DFT results

GGA-PBE predicts that the (110) surface of rock-salt SrTe (Fm3̄m) (14.0 Å thick film) has an EA of 2.16 eV. As measured, SrTe (Fm-3m) has an electron affinity of 2.4 eV (temperature dependence of conductivity and thermionic emission).